First-principles data

| Compound | Space group | Method | Result | expt. |
|---|---|---|---|---|
| NbSiC2 | P3m1, no. 156 | PET-OMAD-S (machine-learned potential) | elastic tensor component C44 35.68 GPa; ν (Hill average) 0.344; v_L (polycrystal) 7.607 km s⁻¹; aggregate shear-wave velocity V_S 3.705 km s⁻¹; Debye temperature derived from elastic moduli 538.5 K | - |
| alpha-Ti3C2Si | - | PET-OMAD-S (machine-learned potential) | elastic tensor component C44 161.3 GPa; ν (Hill average) 0.207; v_L (polycrystal) 8.805 km s⁻¹; aggregate shear-wave velocity V_S 5.350 km s⁻¹; Debye temperature derived from elastic moduli 774.2 K | Poisson's ratio 0.2, longitudinal speed of sound 9.185 km/s (polycrystal, resonant ultrasound spectroscopy), transverse speed of sound 5.613 km/s (polycrystal, ultrasonic pulse-echo), Debye temperature 608 K (312 MAX phase, diffraction) |
| ordered Sn0.0625Ge0.1875Si0.75 | R3m, no. 160 | PET-MAD-S 1.6 (machine-learned potential) | elastic tensor component C44 43.29 GPa; ν (Hill average) 0.246; hardness (Vickers, empirical estimate) 7.337 GPa; v_L (polycrystal) 6.654 km s⁻¹; aggregate shear-wave velocity V_S 3.860 km s⁻¹; Debye temperature derived from elastic moduli 459.1 K | - |
| Rb3CuO2 | R-3c, no. 167 | SevenNet-0 (machine-learned potential) | elastic tensor component C44 3.13 GPa | - |